Calculated properties

* MgCa3O4 (Pm-3m): DFT-PBEsol Debye temperature derived from elastic moduli 708.1 K
* hexagonal La2O2S, external pressure of 4 GPa: DFT-PBEsol lattice constant a 3.978 angstrom, c-axis length 6.787 angstrom, mass density 6.104 g/cm3, average nearest-neighbor distance ⟨dNN⟩ 2.499 angstrom, shortest center-to-vertex distance in the La coordination polyhedron 2.381 angstrom, longest La–neighbour distance in the first coordination sphere 2.389 angstrom [experiment: La2O2S (Ce2O2S type, P-3m1) at ambient pressure: a = 4.04, c = 6.89 Å; La2O2S (P-3m1) at ambient pressure: density 5.77 g/cm³]
* OsP2 (Immm): r2SCAN+rVV10 (remark: doubtful: it includes the strain energy of another functional's geometry) E_f -0.08 eV/atom [experiment: OsP2 (Pnnm): formation enthalpy -31.5 kcal/mol (298 K)]
* wurtzite AlP: rVV10 theoretical smallest direct gap 2.337 eV [experiment: AlP (zincblende, F-43m): smallest direct gap 3.63 eV (4 K, optical)]
* AlB2N3 (I-4m2), +1.6% biaxial strain in the (001) plane, other dimensions held: MACE-MPA-0+D3(BJ) (machine-learned potential) strain energy 7.487 meV atom⁻¹, average in-plane stress (σxx + σyy)/2 (tensile > 0) 10.12 GPa
* ordered Cd0.5Hg0.5S (P-4m2): DFT-PBEsol atomic volume 25.2 Å³ per atom
* zinc-blende AlN: DFT-PBEsol bulk modulus K 201 GPa [experiment: AlN (P63mc): bulk modulus 211 GPa]
* ordered HgTe0.25S0.75 (P-43m): DFT (LDA) bulk modulus K 61 GPa
* ordered Mg0.25Zn0.75O (P-43m): PBEsol on HSE06 bands + spin-orbit coupling isotropically averaged electron mobility μe at 300 K 226.3 cm² V⁻¹ s⁻¹
* B2AsSb (R3m): HSE06@PBE theoretical smallest direct gap 2.162 eV
* AlB3N4 (P-43m): AM05+SOC hole effective mass mh* harmonically averaged over directions 0.658 m_e
* Rb3NaBr4 (Pm-3m): PET-OMAD-S (machine-learned potential) (remark: doubtful: the cell and its end members may not have kept one structure) ΔH_mix relative to NaBr (Fm-3m) and RbBr (Fm-3m) 45.39 meV atom⁻¹